With HSE06, we obtain for Ba3In2O6 (space group I4/mmm) a calculated Eg of 2.11 eV. Experiment gives Ba3In2O6 (I4/mmm) a band gap of 2.8 eV (tetragonal, powder). Calculations on the CaPtSiGe2(100) surface (space group I4mm) (8.7 Å thick) with r²SCAN+SOC yield a calculated Eg of 0.00 eV. With HSE06, we obtain for BaSiS3 (space group C2/m) a calculated Eg of 3.92 eV. With BEEF-vdW, we obtain for the (110) surface of Zr3In2Al (space group P4/mmm) (6.5 Å film) a calculated Eg of 0.00 eV. Calculations on Ba7PbSi4O16 (space group Pm) with SCAN+rVV10 yield a calculated Eg of 4.77 eV. Calculations on FeCo2PdB4 (space group P-1) with PBEsol yield a calculated Eg of 0.00 eV. Calculations on a (100) slab of HfTi2Al2 (thickness t ≈ 7 Å (ordered-cell indices), Ga substitution at the outermost Al sites) with HSE06 yield a calculated Eg of 0.00 eV. Calculations on In3Au2Sb2P3 (space group Cm) with r2SCAN yield a calculated Eg of 0.00 eV. Calculations on the Ba5Sr4Mg(110) surface (space group P4/mmm) (9.2 Å thick) with HISS yield a calculated Eg of 0.00 eV. With HISS, we obtain for the (11-20) surface of Li3CuCl4 (space group R3m) (7.6 Å film) a calculated Eg of 4.94 eV. With HISS, we obtain for La5ZnPb3 (space group P63/mcm) a calculated Eg of 0.00 eV. Calculations on the (10-10) surface of AuCu2Sn3 (space group P-3m1) (3.6 Å film) with HSE12s yield a calculated Eg of 0.00 eV.